BaCo2(PO4)2 (P21/c): calculated and measured properties

Volume. Calculations give 14.42 Å³/atom with r2SCAN+U. Experiment gives 14.32 Å³/atom (293 K, diffraction) and 14.37 Å³/atom (298 K, diffraction).